First-principles data

Calculations on NbWCN (P3m1, #156) with PBE (remark: doubtful: it includes the strain energy of another functional's geometry) yield a ΔH$_{f}$ of -0.58 eV per atom.
With PBE, we obtain for 19H-silicon carbide (P3m1, #156) (remark: doubtful: it includes the strain energy of another functional's geometry) a ΔH$_{f}$ of -0.27 eV per atom. Experimentally, SiC (cubic, beta, F-43m) has a formation enthalpy of -65.3 kJ/mol (298.15 K).
Calculations on SrCaHf$_{2}$O$_{6}$ (I$\bar{4}$2m, #121) with PBEsol (remark: doubtful: it includes the strain energy of another functional's geometry) yield a ΔH$_{f}$ of -3.56 eV per atom.
Calculations on KDyS2 (R-3m) with PET-OMat-S (machine-learned potential) yield a ΔH$_{f}$ of -1.90 eV per atom.
Calculations on HfZr3S8 (P-42m) with PBE yield a ΔH$_{f}$ of -1.34 eV per atom.
Calculations on Pb$_{5}$C$_{4}$Ge (Imm2, #44) with TPSS (remark: doubtful: it includes the strain energy of another functional's geometry) yield a ΔH$_{f}$ of 1.26 eV per atom.
With LDA, we obtain for ordered Na$_{1.5}$Li$_{0.5}$O (Pn$\bar{3}$m, #224) (remark: doubtful: it includes the strain energy of another functional's geometry) a ΔH$_{f}$ of -1.61 eV per atom.
With LDA, we obtain for PbGeO$_{2}$ (P4/nmm, #129) a ΔH$_{f}$ of -1.27 eV per atom.
Calculations on MnCrTi$_{2}$O$_{6}$ (R3, #146) with PBEsol yield a ΔH$_{f}$ of -2.48 eV per atom.
Calculations on Ba2TaOsO6 (P4/mmm) with r2SCAN yield a ΔH$_{f}$ of -2.64 eV per atom.
With PBE, we obtain for WReSe3Te (Imm2) (remark: doubtful: it includes the strain energy of another functional's geometry) a ΔH$_{f}$ of -0.13 eV per atom.
With PBEsol, we obtain for HgZn$_{5}$SeTe$_{5}$ (P3m1, #156) a ΔH$_{f}$ of -0.37 eV per atom.
With MS2, we obtain for Co$_{2}$PdSi$_{6}$ (P$\bar{3}$m1, #164) (remark: doubtful: it includes the strain energy of another functional's geometry) a ΔH$_{f}$ of -0.23 eV per atom.
Calculations on ordered Sn$_{0.25}$Si$_{0.75}$O$_{2}$ (C2, #5) with LDA yield a ΔH$_{f}$ of -2.74 eV per atom.
Calculations on β-HGaO$_{2}$ with LDA yield a ΔH$_{f}$ of -1.90 eV per atom. Experimentally, HGaO2 (Pnma) has a formation enthalpy of -705.1 kJ/mol (powder, from solubility measurements and heat-capacity entropy).
Calculations on IrCo$_{3}$ (Cmmm, #65) with RPBE yield a ΔH$_{f}$ of 0.03 eV per atom.
With MACE-MPA-0 (machine-learned potential), we obtain for manganese disulfide (MnS$_{2}$) (Fd$\bar{3}$m, #227) a ΔH$_{f}$ of -0.56 eV per atom. In the lab, MnS2 (Pa-3) shows a formation enthalpy of -223.9 kJ/mol (298 K).
With PBE, we obtain for an isolated sheet of zirconium diselenide (ZrSe$_{2}$) a ΔH$_{f}$ of -1.40 eV per atom.
Calculations on Hf$_{2}$CN (R$\bar{3}$m, #166) with PET-OMAD-S (machine-learned potential) yield a ΔH$_{f}$ of -1.56 eV per atom.
Calculations on Nb$_{7}$CrN$_{8}$ (P$\bar{3}$m1, #164) with SevenNet-l3i5 (machine-learned potential) yield a ΔH$_{f}$ of -0.80 eV per atom.
With MACE-MPA-0 (machine-learned potential), we obtain for Zn$_{6}$SeTe$_{5}$ (P3m1, #156) a ΔH$_{f}$ of -0.52 eV per atom.
Calculations on Ca$_{2}$ZrHfO$_{6}$ (R3m, #160) with WC (remark: doubtful: it includes the strain energy of another functional's geometry) yield a ΔH$_{f}$ of -3.28 eV per atom.
Calculations on ordered Sn$_{0.5}$Si$_{0.5}$O$_{2}$ (Cmmm, #65) with WC (remark: doubtful: it includes the strain energy of another functional's geometry) yield a ΔH$_{f}$ of -2.09 eV per atom.
With LDA, we obtain for LiAgS$_{2}$ (Pnnm, #58) a ΔH$_{f}$ of -0.55 eV per atom.